[r²SCAN+rVV10, from the Fermi surface] calcium copper chloride (Ca₂Cu₂Cl) (P6₃/mmc): average unscreened plasma frequency = 4.20 eV
[r²SCAN, from the Fermi surface] Y5GaGe2 (Cmcm): average unscreened plasma frequency = 0.92 eV
[r²SCAN+rVV10, from the Fermi surface] C₂Nb₄PS₂ (R3m): average unscreened plasma frequency = 3.08 eV
[r²SCAN, from the Fermi surface] lutetium monogermanide (Cmcm): average unscreened plasma frequency = 4.29 eV
[r²SCAN+rVV10, from the Fermi surface] potassium palladium hydride (K₂PdH₃) (Cmcm): average unscreened plasma frequency = 2.53 eV
[r²SCAN, from the Fermi surface] tetragonal hafnium dihydride: average unscreened plasma frequency = 4.10 eV
[r²SCAN, from the Fermi surface] vanadium manganese germanide (VMnGe) (Pnma): average unscreened plasma frequency = 1.61 eV
[PBEsol, from the Fermi surface] protactinium platinum phosphide (PaPtP) (P6₃/mmc): average unscreened plasma frequency = 1.59 eV
[r²SCAN+rVV10, from the Fermi surface] BrPdSe (P4₂/mmc): average unscreened plasma frequency = 4.38 eV
[r²SCAN, from the Fermi surface] strontium nitride (Sr₃N) (P6₃/mcm): average unscreened plasma frequency = 2.82 eV
[r²SCAN, from the Fermi surface] strontium nickel silicide (SrNi₂Si₂) (I4/mmm): average unscreened plasma frequency = 5.34 eV
[r²SCAN+rVV10, from the Fermi surface] yttrium iridium germanide (Y₂IrGe₂) (C2/m): average unscreened plasma frequency = 2.92 eV
[PBEsol, from the Fermi surface] P₃SZr₂ (P4mm): average unscreened plasma frequency = 4.68 eV
[r²SCAN, from the Fermi surface] lutetium yttrium boride (LuYB₄) (P6/mmm): average unscreened plasma frequency = 5.34 eV
[r²SCAN+rVV10, from the Fermi surface] AcRh3Ga2 (P6/mmm): average unscreened plasma frequency = 5.43 eV
[r²SCAN, from the Fermi surface] Th3Cd2C (Pmmm): average unscreened plasma frequency = 3.05 eV
[r²SCAN+rVV10, from the Fermi surface] BaSi5 (Imma): average unscreened plasma frequency = 4.62 eV
[r²SCAN+rVV10, from the Fermi surface] technetium phosphide (TcP₂) (Pnnm): average unscreened plasma frequency = 3.45 eV
[r²SCAN+rVV10, from the Fermi surface] V2AlC MAX phase (P63/mmc): average unscreened plasma frequency = 4.10 eV
[r²SCAN+rVV10, from the Fermi surface] BrCY (C2/m): average unscreened plasma frequency = 3.80 eV
[r²SCAN, from the Fermi surface] Li-Mg-In compound LiMgIn (Pnma): average unscreened plasma frequency = 4.09 eV
[r²SCAN+rVV10, from the Fermi surface] MoIn10S2 (P3m1): average unscreened plasma frequency = 6.70 eV
[r²SCAN, from the Fermi surface] TiNbAl2 (P4/mmm): average unscreened plasma frequency = 5.26 eV
[r²SCAN, from the Fermi surface] Th-Pt-Cd compound Th₃PtCd₅ (P6̄): average unscreened plasma frequency = 2.46 eV
[r²SCAN, from the Fermi surface] V-Rh-Ga compound V₆RhGa (Pm3̄): average unscreened plasma frequency = 2.93 eV
[r²SCAN, from the Fermi surface] zirconium antimonide (Zr₃Sb) (I4̄): average unscreened plasma frequency = 1.29 eV
[r²SCAN+rVV10, from the Fermi surface] CsNiP (Cmcm): average unscreened plasma frequency = 3.08 eV
[r²SCAN+rVV10, from the Fermi surface] hafnium rhenium silicide (HfReSi) (P6̄2m): average unscreened plasma frequency = 2.37 eV
[r²SCAN, from the Fermi surface] Ca4Ga3Si5 (P-6m2): average unscreened plasma frequency = 3.85 eV
[r²SCAN+rVV10, from the Fermi surface] 1T-TaS2 (P-3m1): average unscreened plasma frequency = 4.73 eV [lab value: TaS2 (P63/mmc): plasma energy = 2.98 eV (roughly, in the basal plane, from the integrated optical conductivity, on a single crystal)]
[r²SCAN, from the Fermi surface] cesium cadmium arsenide (Cs₃Cd₄As₄) (I4/mmm): average unscreened plasma frequency = 1.81 eV
[r²SCAN, from the Fermi surface] radium barium copper arsenide (RaBaCu₄As₄) (Cmmm): average unscreened plasma frequency = 4.18 eV